Calculated properties

| Compound | Space group | System | Functional | Volume [Å^3/atom] | experiment |
|---|---|---|---|---|---|
| Ge1 Hf2 N1 | P63/mmc | - | PET-OMat-S (machine-learned potential) | 15.4 | - |
| Heusler TiNi2Ga | Fm-3m | - | SevenNet-l3i5 (machine-learned potential) | 12.8 | volume = 12.71 Å³/atom (diffraction) |
| C1 N1 Ti4 V2 | P-3m1 | - | HSE | 12.8 | - |
| Au2 Ge1 S1 Se2 | Cmc21 | - | GGA-PBEsol | 26.2 | - |
| Ir3 Rh1 | Pm-3m | - | GGA-PBEsol | 13.9 | - |
| S2 Ta1 | R-3m | - | rVV10 | 20.3 | S2 Ta1 (Fmm2): volume = 35.06 Å³/atom (diffraction) |
| LaScPt2Zn | I-4m2 | -3% biaxial strain in the (001) plane | r2SCAN+SOC | 20.2 | - |
| As1 Au1 K1 Rb1 | Ama2 | under 1.5 GPa pressure | r2SCAN+D4 | 29.1 | - |